First-principles data

CHGNet 0.3.0 (machine-learned potential) predicts that NiLaO6Br [P312] (remark: not the ground state) has a softest optical mode frequency at q = 0 (negative if unstable) of 91.56 1/cm.
MACE-MPA-0 (machine-learned potential) gives Ru4RhHf5 [P4/mmm] (remark: without LO-TO splitting) a highest Γ-point phonon frequency of 200 1/cm.
PBEsol predicts that CuGd2O4 [I4/mmm] (under 2 GPa pressure) has a density of states within about 0.2 eV of the Fermi energy of 0.114 states/eV per atom, a spin polarization ratio near the Fermi energy of 14.66 % and a maximum local spin moment of 6.771 μ_B.
SG4 predicts that Cd2GeO4 [I-42d] has a hole effective mass m_h* harmonically averaged over directions of 1.557 m₀.
r²SCAN predicts that ordered Hg0.4Cd0.6S0.8Se0.2 [I-4m2] has an average volume per atom of 26.4 A^3/atom.
r2SCAN+D3(BJ) gives C4H8N3O4P [P1] (under 3 GPa pressure) (remark: doubtful) a hole effective mass m_h* harmonically averaged over directions of 3.432 m₀.
SevenNet-0 (machine-learned potential) predicts that TiZn2Ag4GeSe8 [C2] has an average volume per atom of 26.1 A^3/atom.
r2SCAN+D3(BJ)+SOC predicts that a sheet of USbAsO6 (ε_biax = +1% in plane) has a calculated minimum direct band gap of 2.123 eV.
HSEsol predicts that ZrO2 [P3121] (with the lattice vectors of TiO2) has a calculated bandgap energy of 6.22 eV. As measured, unstrained ZrO2 (phase not stated) has a band gap of 5.8 eV.
GFN1-xTB (tight binding) predicts that Cu6Sn [R-3m] has an average volume per atom of 14.1 A^3/atom.
rev-vdW-DF2 gives gray Se (strained +1.5% in shear between [11-20] and [0001]) (remark: doubtful: it relaxed to a cell whose proportions differ from the given one's by over 8%) a hole effective mass m_h* harmonically averaged over directions of 0.230 m₀, a median energy of optical transitions of 2.290 eV, a strain energy per atom of 0.594 meV atom⁻¹ and a shearing stress (τ) of 0.509 GPa. When unstrained Se (trigonal, P3121) is measured, the hole mass is 1.4 m_e (density-of-states).
r²SCAN predicts that CdPb6Se7 [I4/mmm] (remark: doubtful) has a conduction-band effective mass of 0.20 m₀.
DD-r2SCANH gives Ca3PSb [Pmmn] an onset of the high-absorption region (α ≥ 10/μm) of 2.348 eV, a reflectivity R(λ = 589 nm) of 30.54 %, an index of refraction at 589 nm of 3.468, an imaginary part of the refractive index at 589 nm of 0.097, an index of refraction at 193 nm of 1.375 and an imaginary part of the refractive index at 193 nm of 1.973.
optB88-vdW gives Sn2HfZr2Se10 [P3m1] a calculated bandgap energy of 0.42 eV.
PET-OMat-S+D3(BJ) (machine-learned potential) predicts that SnSSe [P63mc] (+3% biaxial strain in the (0001) plane) (remark: without LO-TO splitting) has a highest Γ-point phonon frequency of 300 1/cm.
PBEsol gives NiPd2CoSi4 [Pm] ((001) in-plane biaxial strain of -3%) a density of states within about 0.4 eV of the Fermi energy of 0.282 states/eV per atom, a strain energy per atom of 26.35 meV atom⁻¹ and an average in-plane stress (tensile positive) of -10.85 GPa.
LDA predicts that Sn2GeSi [P-6m2] (remark: doubtful: it includes the strain energy of another functional's geometry) has a ΔH_f of 0.08 eV per atom.
rev-vdW-DF2 predicts that WPt4S7Se3 [P3m1] has an average volume per atom of 19.2 A^3/atom.
MACE-MPA-0 (machine-learned potential) gives HfMo3Se2Te6 [P3m1] (remark: doubtful: it includes the strain energy of another functional's geometry) a ΔH_f of -0.49 eV per atom.
rev-vdW-DF2 predicts that Pt3ZrSe5Te3 [P3m1] (strained +2.25% in shear between [11-20] and [1-100]) has a density of states within about 0.4 eV of the Fermi energy of 0.348 states/eV per atom, a strain energy per atom of 1.682 meV atom⁻¹ and a shearing stress (τ) of 1.058 GPa.
PBEsol predicts that Ir6MnMo [P-6m2] (remark: not the ground state) has a density of states within about 0.2 eV of the Fermi energy of 0.791 states/eV per atom, a spin polarization ratio near the Fermi energy of 44.03 % and a maximum local spin moment of 2.505 μ_B.
HSE06 gives ScTi2AlO6 [R3] a maximum local spin moment of 0.868 μ_B.
PBEsol gives ordered Hf0.5Ti2.5C2 [P3m1] a softest optical mode frequency at q = 0 (negative if unstable) of -36.22 1/cm.
rev-vdW-DF2 gives MoPt2Te6 [C2/m] a net magnetization of 0.12 μB per atom.
r²SCAN predicts that ordered Sn0.5Si2.5C [Pmm2] (strained +1.8% in shear between [010] and [100]) has a mean nearest-neighbour (NN) spacing of 2.034 Å, a shortest C–neighbor distance in the first coordination shell of 1.612 Å and a longest C–neighbour distance in the first coordination sphere of 1.612 Å.
PET-OMat-S (machine-learned potential) predicts that TiPt7 [I4/mmm] (+0.5% biaxial strain in the (001) plane) has an average volume per atom of 15.5 A^3/atom.
HSE06 gives Sc3Rh2Pt [P4/mmm] (-3% biaxial strain in the (001) plane) (remark: doubtful: the k-mesh, or the interpolation on it, may be too coarse) a density of states within about 0.2 eV of the Fermi energy of 0.387 states/eV per atom, a strain energy per atom of 23.81 meV atom⁻¹ and an average in-plane stress (tensile positive) of -0.708 GPa.
MACE-MPA-0 (machine-learned potential) gives Al4BNP4 [R3m] (remark: without LO-TO splitting) a highest Γ-point phonon frequency of 635 1/cm.
MS1 predicts that TeAsI [C2] has a hole effective mass m_h* harmonically averaged over directions of 0.622 m₀.
vdW-DF3-opt2 gives hexagonal CdTe an average volume per atom of 35.3 A^3/atom. Experimentally, CdTe (F-43m) has a volume of 34.01 Å³/atom (diffraction).
SevenNet-l3i5 (machine-learned potential) gives B2 AlFe ((111) in-plane biaxial strain of -0.8%) an average volume per atom of 11.7 A^3/atom. Experiment gives unstrained AlFe (Pm-3m) a volume of 12.32 Å³/atom (diffraction).
LDA+SOC predicts that Pt3ZrSr2Sb4 [P-4m2] ((001) in-plane biaxial strain of -1.2%) has an average volume per atom of 23.0 A^3/atom.